DFT results

Crystal	Space group	Case	Functional	Remark	Result	measured
hexagonal ordered AlIn0.5Ga0.5S3	No. 187	-	DFT-r2SCAN	-	volume 20.5 Å³ per atom	-
tetragonal Sr2MnN2F2	No. 139	at 10 GPa	DFT-PBEsol	-	calculated band gap 0.00 eV	-
monoclinic Ge3Sb2S3Te3	No. 8	-0.75% biaxial strain parallel to (100)	DFT-PBEsol	-	volume 25.6 Å³ per atom	-
CaPdCdGa2	P4/nmm	-	DFT-PBEsol	-	calculated band gap 0.00 eV	-
cubic silver indium chromium selenide (AgInCr4Se8)	No. 216	-2.25% equibiaxial strain in (111), other strain components zero	MACE-MPA-0 (machine-learned potential)	-	energy relative to the unstrained cell 11.15 meV/atom; mean in-plane stress, positive in tension -3.664 GPa	-
monoclinic PbZn3Se2Te2	No. 8	-2.4% biaxial strain parallel to (010)	SevenNet-l3i5+D3(BJ) (machine-learned potential)	-	energy relative to the unstrained cell 5.239 meV/atom; mean in-plane stress, positive in tension -1.201 GPa	-
NbWC	P3m1	+0.5% uniaxial strain along [11-20]	DFT-PBEsol	-	mean transverse strain -0.113 %	-
rhombohedral tantalum tungsten nitride (TaW2N3)	No. 155	-	DFT-PBE	doubtful: it includes the strain energy of another functional's geometry	formation energy -0.45 eV per atom	-
hexagonal yttrium phosphide (YP)	No. 194	-	DFT-PBEsol	-	bulk modulus 70 GPa	-
rhombohedral titanium germanide (Ti2Ge)	No. 166	-	DFT (LDA)	doubtful: it includes the strain energy of another functional's geometry	formation energy -0.15 eV per atom	-
2H-Si	-	-	GW (G0W0 from PBE)	-	calculated band gap 1.00 eV	band gap 1.2 eV (4-layer polytype, optical transmission)
trigonal ordered In0.875Ga0.125Te0.125Se0.875	No. 156	shear strain of +3.6% between the [11-20] and [0001] directions	PBE+D3(BJ)	-	energy relative to the unstrained cell 1.175 meV/atom; shear stress 0.345 GPa	-
trigonal vanadium molybdenum carbide (VMoC)	No. 156	+1% equibiaxial strain in (11-20), other strain components zero	optB88-vdW	-	density of states within about 0.2 eV of the Fermi level 0.517 states/eV per atom; mean Fermi velocity 4.360 10⁵ m/s	-
cubic TiS2	Fd-3m	+1.5% biaxial strain in the (001) plane	DFT-PBEsol	-	volume 18.8 Å³ per atom	unstrained TiS2 (C2/m): volume 39.12 Å³/atom (diffraction)
orthorhombic ZnGePSb	No. 25	-	PET-MAD-S 1.6 (machine-learned potential)	-	shear modulus (Hill average) 30.74 GPa; Young's modulus (Hill average) 78.96 GPa; Poisson's ratio (Hill average) 0.284; longitudinal speed of sound in a polycrystal 4.505 km/s; transverse speed of sound in a polycrystal 2.472 km/s; elastic Debye temperature 284.5 K	-
cubic K2TlIn intermetallic	No. 216	uniaxial strain ε = -0.8% along [110]	DFT-PBE	-	density of states within about 0.2 eV of the Fermi level 0.256 states/eV per atom; mean Fermi velocity 5.442 10⁵ m/s; energy relative to the unstrained cell 0.121 meV/atom; uniaxial stress, positive in tension -0.091 GPa	-